- Sc3FeO [Pm-3m]: PET-OMat-S (machine-learned potential) V/N 17.4 Å³/atom
- H2 Hf1 Se1 [R$\bar{3}$m]: r2SCAN+rVV10 V/N 12.7 Å³/atom
- Fe3 Ni1 [P6$_3$/mmc]: MEAM (force field) (remark: not the ground state) V/N 11.8 Å³/atom
- TiNbRu3Ga [Amm2], +3% uniaxial strain along [001]: r2SCAN+D3(BJ)-ATM V/N 14.6 Å³/atom
- Al4 In2 N3 P3 [P3m1]: r2SCAN+SOC V/N 16.9 Å³/atom
- Sc3ZnAl2 [P4/mmm]: PBEsol V/N 18.5 Å³/atom
- strontium nitride hydride [R3m]: SOGGA V/N 19.3 Å³/atom
- D022 TaAl3 [I4/mmm]: HSE06 V/N 15.7 Å³/atom [expt.: volume 15.75 Å³/atom (293 K, diffraction)]
- ordered Ge$_{0.7}$Si$_{0.3}$ [R3m]: Tersoff (force field) V/N 21.8 Å³/atom
- indium(III) nitride: vdW-DF2 V/N 17.1 Å³/atom [expt.: volume 15.39 Å³/atom (diffraction)]
- Hf1 Ir1 Y1 Zn1 [F$\bar{4}$3m]: MACE-MPA-0 (machine-learned potential) V/N 19.4 Å³/atom
- R-Nb2O5 [C2/m], -3% uniaxial strain along [001]: HISS V/N 13.4 Å³/atom [expt.: unstrained Nb2O5 (C2/m): volume 14.64 Å³/atom (diffraction)]
- Cu1 Mg1 Zr4 [P4/mmm]: HSE06 V/N 21.6 Å³/atom
- Cs1 La1 O8 S2 [P$\bar{3}$m1]: SevenNet-0 (machine-learned potential) V/N 20.4 Å³/atom [expt.: Cs1 La1 O8 S2 (P21/c): volume 15.53 Å³/atom (diffraction)]
- Cd1 Pb1 Se1 Te1 [P3m1]: r2SCAN+D3(BJ) V/N 33.8 Å³/atom
- Ca1 H1 In1 Si1 [P3m1]: optB88-vdW V/N 19.9 Å³/atom